First-principles data

orthorhombic Ca₂Si, uniaxial [010] strain of -3%, laterally clamped
functional: LDA (VWN)
remark: doubtful: the gap is so narrow that the bands may be inverted
me*: 0.16 m0

BiSbTe₃ (Immm, No. 71)
functional: PBEsol+D3(BJ)
calculated energy gap: 0.00 eV

PbSn3O4H6 (Fm-3m), at 12 GPa
functional: DFT (PBEsol)
average volume per atom: 9.9 Å³ per atom

L12 La₃In
functional: DFT (PBE)
lattice parameter along the a axis: 5.077 Å
density ρ: 6.743 g cm⁻³
mean distance to the closest neighbouring atom: 3.590 Å
shortest La–neighbor distance in the first coordination shell: 3.590 Å
maximum distance from La to its first-shell neighbors: 3.590 Å
expt.: a = 5.075 Å (ordered Cu3Au type)

1T-PtSe₂ (P3̄m1, No. 164), -3% [11̄00] uniaxial strain
functional: PBE+D3(BJ)
calculated energy gap: 0.00 eV
expt.: PtSe2 (1T, P-3m1): band gap = 0.62 eV (film, bilayer, scanning tunneling spectroscopy)

MnO₂ (P4₂nm, No. 102), under 4 GPa pressure
functional: r2SCAN meta-GGA
average volume per atom: 9.0 Å³ per atom
expt.: MnO2 (P42/mnm) at ambient pressure: volume = 9.25 Å³/atom (diffraction)

Cd₂AsCl (P3m1, No. 156), under 4.5 GPa pressure
functional: PBE+D3(BJ)
average volume per atom: 24.7 Å³ per atom

Co₂Mg₁₁ (I4̄3m, No. 217)
functional: DFT (PBEsol)
density ρ: 2.594 g cm⁻³
mean distance to the closest neighbouring atom: 2.791 Å
lattice parameter along the a axis: 9.954 Å
mean distance between the Mg site and its first-shell neighbors: 3.049 Å